ZnVPO₆ (Cm) / DFT (PBEsol) / mh* (harmonic average over directions): 4.004 mₑ
rock-salt stannous selenide (Fm-3m), NaCl-type starting structure / rev-vdW-DF2 / enthalpy of formation: -0.48 eV per atom; vs experiment: SnSe (Pnma): formation enthalpy = -88.7 kJ/mol (298.15 K)
Cd2Mg6S5Te3 (P3m1), +1% biaxial strain in the (0001) plane, other dimensions held / DFT (PBEsol) / electron effective mass: 0.21 mₑ
hexagonal close-packed elemental tantalum / WC / volume: 18.2 A^3/atom; vs experiment: Ta (P-421m): volume = 18.41 Å³/atom (diffraction)
Hf2V2SiGe (Cmcm) / DFT (PBEsol) / enthalpy of formation: -0.71 eV per atom
Cu₄Si (I4/m), uniaxially strained by +1% along [110] / HSE06 hybrid DFT / computed energy gap: 0.00 eV
C₅H₁₂Cl₂N₄OZn (P-1), at 3 gigapascals / optB88-vdW+U / electron effective mass: 2.58 mₑ
Mg₅HgSSe₅ (R3) / DFT (PBEsol) / enthalpy of formation: -1.07 eV per atom
C3ClN (P21/m), at 4.5 GPa / HSE06+D3 / computed minimum direct band gap: 4.525 eV
Y₂Co₅Sb₂ (P4/mmm) / DFT (PBEsol) / enthalpy of formation: -0.11 eV per atom
La₄Bi₃Te (Fmmm) / r2SCAN meta-GGA / computed energy gap: 0.00 eV
barium metaniobate (BaNb₂O₆) (Pmma), (010) in-plane biaxial strain of -0.8% / r2SCAN meta-GGA / volume: 13.9 A^3/atom; vs experiment: unstrained BaNb2O6 (P21/c): volume = 13.86 Å³/atom (diffraction)
YScAu₂Cd₂ (P4/mmm), (110) in-plane biaxial strain of +1.5% / vdW-DF3-opt1 / computed energy gap: 0.00 eV
Ge₆STe₅ (C2/m) / DFT (PBEsol) / mass density: 6.267 g/cm3 / average nearest-neighbor distance: 2.851 Å / lattice parameter a: 21.28 Å / b-axis length: 4.110 Å / unit cell dimension c: 7.107 Å / β (conventional cell): 109.4 °
dicopper telluride (Cu₂Te) (Cmcm) / r2SCAN+D3(BJ) / electronic density of states near the Fermi level (within about 0.2 eV): 0.407 states/eV per atom
In₅P₄Sb (I-4m2), uniaxially strained by +0.75% along [001] / r2SCAN meta-GGA / strain energy: 0.273 meV per atom / uniaxial stress (+ tensile, − compressive): 0.410 GPa